First-principles data

1. ordered Mg₀.₂₅Cd₀.₇₅S (I4̄2m): HSE06 volume 25 Å^3/atom
2. LuScTi4Co6 (I4/mmm), at 7.5 GPa: PBEsol volume 13 Å^3/atom
3. Cs₂TaBiO₆ (Fm3̄m): PBEsol volume 15 Å^3/atom
4. CaSn2S3 (I4/mmm): PBEsol volume 23 Å^3/atom
5. BiGaSO6 (P312): PBEsol volume 11 Å^3/atom
6. Sc₃AlAsS₃ (Immm): r2SCAN volume 18 Å^3/atom
7. AuCd₂GaO₄ (I4̄2m): PBEsol volume 15 Å^3/atom
8. SnSi2Ge3 (I-4m2): PET-OMat-S (machine-learned potential) volume 24 Å^3/atom
9. Rh2PtCu3 (Amm2): SOGGA11 volume 14 Å^3/atom
10. ordered MgS₀.₅Te₀.₅ (R3m), biaxially strained by +4.5% in the (0001) plane: r2SCAN volume 29 Å^3/atom
11. MgZrN2 (R-3m): MACE-MPA-0+D3(BJ) (machine-learned potential) volume 11 Å^3/atom
12. LiPd₂In (Fm3̄m): optB88-vdW volume 16 Å^3/atom
13. Y2TaNbSe8 (C2): r2SCAN volume 25 Å^3/atom
14. YHBrI (P63mc), +2% uniaxial strain along [0001]: LDA volume 23 Å^3/atom
15. Sc2ZnAl (P4/mmm), +2% biaxial strain in the (110) plane: HSE06 volume 20 Å^3/atom
16. SrSnO₂ (Pmmn): BEEF-vdW volume 23 Å^3/atom
17. C₆N₄ (P2₁/c): PET-OMat-S+D3(BJ) (machine-learned potential) volume 16 Å^3/atom
18. In₅N₄Sb (I4̄): PET-OMat-S (machine-learned potential) volume 19 Å^3/atom
19. δ′-Ti₂N, biaxially strained by -3% in the (100) plane: GFN1-xTB (tight binding) volume 12 Å^3/atom; vs observed: unstrained Ti2N (I41/amd): volume = 12.58 Å³/atom (diffraction)
20. LiCuHfBr6 (R3): r2SCAN+D3(BJ) volume 27 Å^3/atom
21. Ba₂SnS₄ (Ama2): PBEsol volume 29 Å^3/atom; vs observed: Ba2SnS4 (Pna21): volume = 29.54 Å³/atom (diffraction)
22. SbSO (I4/mmm), ε_[110] = +2%, uniaxial: r2SCAN+D3(BJ)-ATM+SOC volume 17 Å^3/atom
23. SiO₂ (C2), biaxially strained by -1.6% in the (010) plane: PBEsol volume 15 Å^3/atom; vs observed: unstrained SiO2 (P3221): volume = 12.56 Å³/atom (298 K, diffraction)
24. Ca4BiTe2Cl (I4/mmm): r2SCAN volume 32 Å^3/atom